Simulation summary

Ca2Sc2CAs2 (I4/mmm) / r²SCAN+rVV10 / cell volume per atom 20.8 Å³ per atom
K2Mn2V9O17 (P1) / r²SCAN+U / crystallographic density Dx 4.12 g/cm³ / E_compound − E_competing phases 51 meV per atom
LiBePS4 (P-42c) / r²SCAN+rVV10 / crystallographic density Dx 2.05 g/cm³ / cohesive energy per atom 3.86 eV/atom
NaLiMg2H6 (Pmc21) / r2SCAN / enthalpy of formation -0.30 eV/atom
CaB2O4 (P63) / r2SCAN / enthalpy of formation -2.90 eV/atom [experimental value: CaB2O4 (Pbcn): formation enthalpy = -2031 kJ/mol (298 K)]
PmO(NO3) (Pmmn) / rev-vdW-DF2 / enthalpy of formation -1.75 eV/atom
PdAlSn (F-43m) / r2SCAN / crystallographic density Dx 7.16 g/cm³ / E_compound − E_competing phases 128 meV per atom / cohesive energy per atom 4.14 eV/atom / D(EF) 0.31 per eV per atom
B2 AuZn (Pm-3m) / r2SCAN / cell volume per atom 15.6 Å³ per atom [experimental value: volume = 16.23 Å³/atom (diffraction)]
Sr2GaTaO6 (R-3), gap: HSE06 / the Bethe-Salpeter equation (on r²SCAN's bands, from HSE06's gap) / first optically allowed excitonic transition energy (using the HSE06 bandgap) 5.28 eV
GaCrS3 (C2/m) / PBE / magnetic moment 0.00 μ_B/atom
K2PtS2 (Immm) / r2SCAN / shear modulus G 22 GPa / elastic modulus 55 GPa
Os2SbAsTe2 (P21) / r2SCAN / crystallographic density Dx 10.77 g/cm³ / E_compound − E_competing phases 38 meV per atom / cohesive energy per atom 4.53 eV/atom
Na4FeBi4As (I4/mmm) / PBE / μ_0M (PBE) 0.06 T
Nb2Re (I4/mmm) / r2SCAN / magnetic moment 0.00 μ_B/atom
FeHF3(HF2) (Cc) / r²SCAN+U / cell volume per atom 12.6 Å³ per atom
Fe2VAl (Cmmm) / r2SCAN / crystallographic density Dx 6.92 g/cm³ / E_compound − E_competing phases 65 meV per atom / cohesive energy per atom 4.60 eV/atom / D(EF) 0.09 per eV per atom